SevenNet-0 (machine-learned potential) predicts that Ag3TeF (R3) has a C44 of 5.27 GPa, a Poisson's ratio (Voigt–Reuss–Hill average) of 0.410, a longitudinal wave velocity of the polycrystalline aggregate of 1.802 km/s, an aggregate shear-wave velocity VS of 0.705 km/s and an elastic-constant Debye temperature TD of 84.72 K. PET-OMat-S (machine-learned potential) gives CuRh4 (I4/m) a C44 of 140.0 GPa, a highest phonon frequency at q = 0 for the cell used in the calculation of 213.2 cm⁻¹, a Poisson's ratio (Voigt–Reuss–Hill average) of 0.289, a longitudinal wave velocity of the polycrystalline aggregate of 5.618 km/s, an aggregate shear-wave velocity VS of 3.059 km/s and an elastic-constant Debye temperature TD of 425.0 K. MACE-MPA-0+D3(BJ) (machine-learned potential) gives Sn2HfS6 (R-3) a C44 of 13.61 GPa and a Poisson's ratio (Voigt–Reuss–Hill average) of 0.272. MACE-MPA-0 (machine-learned potential) gives PtTa7 (I4/mmm) a C44 of 76.86 GPa, a Poisson's ratio (Voigt–Reuss–Hill average) of 0.378, a longitudinal wave velocity of the polycrystalline aggregate of 4.385 km/s, an aggregate shear-wave velocity VS of 1.942 km/s and an elastic-constant Debye temperature TD of 250.0 K. PET-OMat-S (machine-learned potential) predicts that CuScY2 (P4mm) has a C44 of 31.91 GPa, a Poisson's ratio (Voigt–Reuss–Hill average) of 0.291, a longitudinal wave velocity of the polycrystalline aggregate of 4.035 km/s, an aggregate shear-wave velocity VS of 2.190 km/s and an elastic-constant Debye temperature TD of 249.7 K. PET-MAD-S 1.6 (machine-learned potential) predicts that AgZrCd (P63/mmc) has a C44 of 27.26 GPa, a Poisson's ratio (Voigt–Reuss–Hill average) of 0.313, a longitudinal wave velocity of the polycrystalline aggregate of 4.093 km/s, an aggregate shear-wave velocity VS of 2.134 km/s and an elastic-constant Debye temperature TD of 262.0 K. SevenNet-l3i5 (machine-learned potential) gives NiCo4Sc5 (P4/mmm) a C44 of 24.57 GPa, a Poisson's ratio (Voigt–Reuss–Hill average) of 0.382, a longitudinal wave velocity of the polycrystalline aggregate of 5.302 km/s, an aggregate shear-wave velocity VS of 2.320 km/s and an elastic-constant Debye temperature TD of 313.7 K. PET-OMat-S (machine-learned potential) predicts that Cu3Y3SiGe2 (P-62m) has a C44 of 77.09 GPa, a Poisson's ratio (Voigt–Reuss–Hill average) of 0.262, a longitudinal wave velocity of the polycrystalline aggregate of 5.068 km/s, an aggregate shear-wave velocity VS of 2.880 km/s and an elastic-constant Debye temperature TD of 360.2 K. PET-OMat-S (machine-learned potential) gives Co3Ag2Ni3 (P3m1) a C44 of 35.06 GPa, a Poisson's ratio (Voigt–Reuss–Hill average) of 0.344, a longitudinal wave velocity of the polycrystalline aggregate of 4.950 km/s, an aggregate shear-wave velocity VS of 2.413 km/s and an elastic-constant Debye temperature TD of 346.4 K. PBEsol gives InGaAsBi (P3m1) a C44 of 18.19 GPa, a Poisson's ratio (Voigt–Reuss–Hill average) of 0.298, a longitudinal wave velocity of the polycrystalline aggregate of 3.454 km/s, an aggregate shear-wave velocity VS of 1.854 km/s and an elastic-constant Debye temperature TD of 198.8 K. SevenNet-0 (machine-learned potential) predicts that WTi2Si2 (P4/mbm) has a C44 of 82.97 GPa, a Poisson's ratio (Voigt–Reuss–Hill average) of 0.340, a longitudinal wave velocity of the polycrystalline aggregate of 5.847 km/s, an aggregate shear-wave velocity VS of 2.876 km/s and an elastic-constant Debye temperature TD of 389.8 K. PET-OMAD-S (machine-learned potential) gives rhombohedral AgSbTe2 a C44 of 30.71 GPa, a Poisson's ratio (Voigt–Reuss–Hill average) of 0.323, a longitudinal wave velocity of the polycrystalline aggregate of 3.326 km/s, an aggregate shear-wave velocity VS of 1.702 km/s and an elastic-constant Debye temperature TD of 189.3 K. In experiments on AgSbTe2 (alloy, Fm-3m), the longitudinal speed of sound is 2.758 km/s (97% dense, ultrasonic pulse-echo) and the transverse speed of sound is 1.629 km/s (97% dense, ultrasonic pulse-echo).